## 4H-SiC, O replacing C (OC), 4H polytype, charge 0, Cs symmetry, atom: the defect's O, with 2 Si as neighbours
r2SCAN results
Si–O–Si valence angle: 141 deg

## Ru(0001)-p(2×2)-O (θ = 1/4, hcp sites), Cl atom (bonded to 3 Ru of the surface; one of 2 alike) of reacted SiCl4 (split into Cl2Si (on O and Ru) and 2 × Cl (on Ru)), coverage 0.99 per nm²
r2SCAN+rVV10 results
remark: other products may be lower
shortest Cl–Ru bond length to the surface: 2.45 Å
longest Cl–Ru bond length to the surface: 2.52 Å
z coordinate relative to the highest non-hydrogen atom of the slab without adsorbate: 0.8 Å

## gaseous SbMe2(iPr)⁺, doublet, cation of: isopropyldimethylantimony
ωB97X-D3(BJ) results
Sb partial atomic charge (Hirshfeld): 0.63 e
Hirshfeld charge q(CH3) of each methyl ligand: 0.09 e
total Hirshfeld charge of the CH(CH₃)₂ moiety: 0.20 e
Hirshfeld spin population on the Sb atom: 0.69
Hirshfeld spin population on each methyl ligand: 0.08
Hirshfeld spin population on the isopropyl ligand: 0.15

## one Ru atom on suspended single-layer 1H-MoTe2 containing one Mo vacancy
r2SCAN+rVV10 results
remark: this method missed its lab check
depth of the deepest binding site below the free-atom energy (positive if bound): 9.40 eV
energy relative to bulk Ru at its deepest site: -2.73 eV
most favorable site energy, adatom on the perfect sheet as reference: -6.70 eV

## a shorted capacitor of tetragonal (P4mm) PbTiO3 (001) between Co-ended CoAl(001) electrodes, 17 cation planes thick, ending in TiO2, CsCl-type CoAl strained to fit the film, abrupt single-domain model
RPBE on r2SCAN+rVV10 geometries results
remark: the same calculation in HSE06 missed its lab check; carriers spilled into the film in r2SCAN+rVV10, so barriers and fields reflect a pinned band edge, not the interface
n-type SBH (polarization away from the interface): 0.74 eV
electron Schottky barrier height with polarization pointing toward the interface: -0.30 eV
hole Schottky barrier height with polarization pointing away from the interface: 0.99 eV
hole barrier Φ_h at the interface with positive bound polarization charge: 2.04 eV

## gas-phase reaction [Al(OMe)3]2 → 2 Al(OMe)3
CCSD(T)//PBE0-D3(BJ) results
remark: not checked against measurements
ΔH_298K of dissociation: 268.6 kJ/mol

## the reaction CHCCHCHCC* → CHCCH* + CHCC* on Si-terminated IrSi(011) (axes b < a < c)
optB88-vdW//rev-vdW-DF2 results
remark: not checked against measurements
ΔE of reaction with adsorbates at infinite separation: 0.91 eV

## gas-phase reaction Ru(CO)4(NMe3) → Ru(CO)4 + NMe3
a collision-limit estimate on ωB97M(2)//PBE0-D3(BJ) results
remark: not checked against measurements
common logarithm of an upper bound on the high-pressure-limit rate constant in s⁻¹ at 200 °C: 6.9
common logarithm of an upper bound on the high-pressure-limit rate constant in s⁻¹ at 300 °C: 9.1
common logarithm of an upper bound on the high-pressure-limit rate constant in s⁻¹ at 400 °C: 10.7

## a-MoO3 with 4.1 OH/nm² (Mo native oxide model), reaction MoCl5 → MoCl4* + Cl* at a full inhibitor layer of 3-hexyne (bound by hexyne + H* → C6H11*; 2.7 per nm²), less one molecule per cell,, 1.46 nm² cell, gas at 10 Pa
transition-state theory on optB88-vdW//r2SCAN+rVV10 results
remark: not checked against measurements; one patch of a glass that a learned potential made; the top may be a constrained point on the way into the layer; with estimated vibrations
log10 of the rate constant from the adsorbed state in s⁻¹ at 400 °C: 10.3

## SiO2, O primary knock-on atom (PKA), α-quartz structure, bonded to 2 Si, 180-atom cell at 0 K, kicked about 3° off [11-20], 22° from pointing at a bonded neighbour, on a line that passes 0.3 Å from the O atom 4.9 Å ahead, one trajectory after a recoil of 39.1 eV
PBEsol on r2SCAN geometries results
remark: not checked against measurements
excess energy of the relaxed damaged cell over the undamaged cell: 5.73 eV

## aqueous cleavage of the Si-O bond of SiF3-OSi(CH3)3 (a cluster model of a silylated oxide or low-k film) by HF, 3 further explicit waters, etchant at 1 mol/L, associative path
PBE0-D3(BJ)/SMD//B3LYP-D4 results
remark: this method missed its lab check
Gibbs free energy barrier at 25 °C (largest rise from the reactants or any preceding minimum): 49.2 kJ/mol
log10 of the per-bond transition state theory rate in s⁻¹ at 25 °C in 1 M etchant: 4.2

## HfO2 in the tetragonal P42/nmc structure with Sr replacing 6.25% of the cations, charge-balanced by vacancies on 3.12% of the O sites, clamped to the polar phase's (111) plane at +2% biaxial strain, in its own lowest orientation, one quasi-random Hf30Sr2O62 cell
PBEsol results
remark: not checked against measurements; the tetragonal cell is distorted, and is tetragonal only on average
⟨ε_∞⟩: 4.99

## atomic Cl adsorbed on amorphous Al2O3 with 7.2 F per nm², coverage 0.90 per nm²
r2SCAN+rVV10 results
remark: one small patch, and a learned potential made the glass; the surface is metastable, as it has a lower form; a bond of the surface opens
E_def(surface): 4.01 eV
interaction energy of the deformed adsorbate and surface: -4.93 eV
ΔE_c,nl on adsorption (nonlocal dispersion term): -0.04 eV
change in vibrational zero-point energy (ZPE) due to adsorption: 0.03 eV
largest harmonic wavenumber of the adsorbed species: 583 cm⁻¹

## the gas-phase ion-pair formation e⁻ + InHF → InF⁺ + H⁻ + e⁻
B2GP-PLYP-D3(BJ)//ωB97X-D3(BJ) results
remark: not checked against measurements
E_th (thermochemical, 0 K): 10.11 eV

## gas-phase dissociation SnMe(NH2)2 → Sn(NH2)2 + CH3
PBE0-D3(BJ)//ωB97X-D3(BJ) results
remark: not checked against measurements
dissociation energy at 0 K: 0.91 eV

## the reaction Mo(cyclo[C(CHCH3)CHCHCHCH])(EtCp)* → Mo(EtCp)* + cyclo[C(CHCH3)CHCHCHCH]* on Mo(110)
harmonic transition-state theory on RPBE//rev-vdW-DF2 results
log10 k_fwd (s⁻¹) at 200 °C: 8.3
log10 k_fwd (s⁻¹) at 300 °C: 9.2
log10 k_fwd (s⁻¹) at 400 °C: 9.8
base-10 logarithm of the per-site reverse rate constant in s⁻¹ at 300 °C and unit coverages: 12.6

## BCl3 adsorbed on hydroxylated wurtzite ZnO(0001), with 5.6 bridging OH per nm², coverage 0.92 per nm², intact
HSE06-D3//r2SCAN+rVV10 results
remark: not checked against measurements; the slab has an unscreened polarization field; at best metastable, as a reacted form is lower in r2SCAN+rVV10; a bond of the surface opens
E_ad (negative values indicate attraction to the surface): -2.97 eV

## zinc-blende GaAs (space group F-43m), Er on Ga's site, neutral, 1e20 defects/cm³, 300 K, relaxation-time approximation
r2SCAN + T-matrix and Boltzmann transport results
remark: this method missed its lab check
frequency below which phonons contribute 50% of κ_L: 2.2 THz
phonon mean free path at 50% cumulative thermal conductivity: 84 nm

## cubic BN, O replacing N (ON), charge +1, no free-carrier scattering, 1e20 defects/cm³
HSE06 (partly with r2SCAN force constants) + T-matrix and Boltzmann transport results
remark: the same calculation in r2SCAN missed its lab check on dopants that give free carriers; the defect's scattering is probably a little low
mean defect-induced phonon scattering rate at 3 THz: 0.014 ns⁻¹
mean defect-induced phonon scattering rate at 4 THz: 0.047 ns⁻¹
mean defect-induced phonon scattering rate at 6 THz: 0.27 ns⁻¹
mean defect-induced phonon scattering rate at 8 THz: 0.96 ns⁻¹
mean defect-induced phonon scattering rate at 12 THz: 7.6 ns⁻¹
mean defect-induced phonon scattering rate at 16 THz: 49 ns⁻¹

## AlN, Pt replacing Al (PtAl), charge -3, Pt relaxed off the site, no free-carrier scattering, 1e20 defects/cm³, averaged over directions
PBEsol (partly with r2SCAN force constants) + T-matrix and Boltzmann transport results
remark: the same calculation in r2SCAN missed its lab check on dopants that give free carriers; the defect's scattering is probably a little low
phonon thermal conductivity at 300 K with defect-induced force-constant changes but no mass difference: 112 W/mK

## an intermediate of the gas-phase ligand exchange IrCp(CO)2 + AlH3 → IrH(CO)2 + AlH2Cp, singlet, with both the old and the new bonds
PW6B95-D3(BJ)//ωB97X-D3(BJ) results
remark: not checked against measurements
enthalpy minus the summed enthalpies of the isolated reactants, all at 298 K: -62.4 kJ/mol

## Ti2Cu (space group I4/mmm)
r2SCAN results
lattice constant a: 2.922 Å
c-axis lattice parameter: 10.685 Å
measured: a = 2.943, c = 10.784 Å

## aqueous conversion of [Al(C2H5NO2)(OH)(H2O)4]²⁺ (octahedral, singlet, ligand bound by 1 carboxyl O, protonated at amine N) to [Al(C2H4NO2)(H2O)4]²⁺ (octahedral, singlet, ligand bound by 1 amine N and 1 carboxyl O), balanced by liquid water; ligand, in any protonation state: glycinate
ωB97M-V/SMD//B3LYP-D4 with no outer waters results
remark: not checked against measurements
ΔG° at 25 °C: -2.6 kJ/mol

## ionizing collision of an electron with a free AuBr2 molecule producing AuBr + Br⁺ + 2e
ωB97M-V//ωB97X-D3(BJ) results
remark: not checked against measurements
E_th (thermochemical, 0 K): 13.64 eV

## gas-phase dissociative electron attachment e⁻ + Re(O)Me → ReMe + O⁻
r2SCAN-D4//ωB97X-D3(BJ) results
remark: not checked against measurements; includes a large, rough spin-orbit shift
E_th (thermochemical, 0 K): 5.45 eV

## entrance-channel complex of the gas-phase NbF5 + SiH2Cl2 → NbHF4 + SiHCl2F exchange reaction, singlet
r2SCAN-D4//ωB97X-D3(BJ) results
remark: not checked against measurements
enthalpy minus the summed enthalpies of the isolated reactants, all at 298 K: -23.1 kJ/mol

## gas-phase reaction MnCp2 + HF → MnCpF + CpH
CCSD(T)//PBE0-D3(BJ) results
remark: not checked against measurements; a ground state's spin is unsure
reaction enthalpy at 298 K: -8.5 kJ/mol

## β-Ga2O3 (space group C2/m, No. 12), Zr replacing Ga (ZrGa), octahedral Ga site, charge +1, no free-carrier scattering, 1e20 defects/cm³
PBEsol (partly with r2SCAN force constants) + T-matrix and Boltzmann transport results
remark: the same calculation in r2SCAN missed its lab check on dopants that give free carriers; the defect's scattering is probably a little low
mode-averaged phonon-defect scattering rate at 1.5 THz with only the interatomic force constants (IFCs) perturbed: 1.2 ns⁻¹
mode-averaged phonon-defect scattering rate at 2 THz with only the interatomic force constants (IFCs) perturbed: 7.3 ns⁻¹
mode-averaged phonon-defect scattering rate at 3 THz with only the interatomic force constants (IFCs) perturbed: 60 ns⁻¹
mode-averaged phonon-defect scattering rate at 4 THz with only the interatomic force constants (IFCs) perturbed: 62 ns⁻¹
mode-averaged phonon-defect scattering rate at 6 THz with only the interatomic force constants (IFCs) perturbed: 38 ns⁻¹

## amorphous In-Ga-Zn oxide (In:Ga:Zn = 4:2:3), O atom (bonded to 1 In and 2 Ga; 1.99 Å from the defect) at interstitial H (charge -1; as a hydroxyl; nearest metals Zn at 2.4 Å, Zn at 2.4 Å, Ga at 2.5 Å, Zn at 2.6 Å and Ga at 2.8 Å)
LAK on r2SCAN geometries results
remark: such values missed their lab check; a learned potential made the glass; it may ionize in a larger cell; metals trap two of the electrons, and in HSE06 such forms are almost never as stable as charge +1
¹⁷O QCC (C_Q): 4.39 MHz

## hydroxylated m-HfO2(-111) with terminal and bridging OH coverages of 2.3 and 2.3 nm⁻², intact adsorbed BuNH2, coverage 0.76 per nm²
r2SCAN on r2SCAN+rVV10 geometries results
adsorption-induced vacuum level shift ΔE_vac (relative to the surface without adsorbate): -0.58 eV

## otherwise H-covered Si(001)-2×1, reaction Ga(C2H5)2* → GaH(C2H5)* + C2H4(g) (β-hydride elimination; the group's β H atom goes to the Ga atom that bore the alkyl) at the two atoms of one dimer (Si-Ga(C2H5)2 and Si-H), 2.36 nm² cell
r2SCAN+rVV10 results
final-state H–Ga bond length (new bond): 1.56 Å

## Mo3Al (space group Pm-3n, No. 223), O bound to the Al vacancy, O next to 4 Mo
PBEsol on rescaled r2SCAN geometries results
remark: not checked against measurements
interstitial O–vacancy binding energy without zero-point correction (positive = attractive): 1.77 eV
zero-point-corrected vacancy binding energy E_bind of interstitial O (ZPE from r2SCAN, positive when binding is favorable): 1.81 eV